How well do first-principles methods describe half-Heusler PdMnSb?

Lattice constant a. Calculations give 6.218 Å with PBE and 6.12 Å with PBEsol. Experiment gives 6.285 Å, 6.231 Å (diffraction), 6.246 Å (C1_b half-Heusler, 298 K) and 6.26 Å (half-Heusler).

Volume. Calculations give 19.56 Å³/atom with optB86b-vdW, 20.13 Å³/atom with MACE-MPA-0 (machine-learned potential), 20.04 Å³/atom with PBE, 18.46 Å³/atom with LDA, 19.12 Å³/atom with PBEsol, 19.92 Å³/atom with r²SCAN, 19.66 Å³/atom with r2SCAN+rVV10, 20.39 Å³/atom with CHGNet 0.3.0 (machine-learned potential), 19.27 Å³/atom with WC, 20.32 Å³/atom with SevenNet-l3i5 (machine-learned potential) and 20.05 Å³/atom with PET-OMat-S (machine-learned potential). Measurements give 20.16 Å³/atom (diffraction).

Net moment. Calculations give 1.351 μB/atom with optB86b-vdW, 1.334 μB/atom with LDA, 1.348 μB/atom with WC+SOC, 1.4 μB/atom with r2SCAN+rVV10, 1.35 μB/atom with PBEsol, 1.403 μB/atom with r²SCAN, 1.367 μB/atom with revPBE, 1.353 μB/atom with WC and 1.361 μB/atom with PBE. In the lab it is 1.32 μB (saturation moment per atom, C1b).